Simulation summary

hexagonal cadmium sulphide; DFT-PBE; average volume per atom 25.9 Å3/atom; vs measured: volume 25.12 Å³/atom (diffraction)
NdCo4Si2 [P42/mnm]; DFT-PBE; average volume per atom 13.6 Å3/atom
ordered Sn0.4Si0.1Ge0.5 [#160]; rSCAN; average volume per atom 27.5 Å3/atom
ScYTa2O8 [C2]; DFT-PBEsol; average volume per atom 11.5 Å3/atom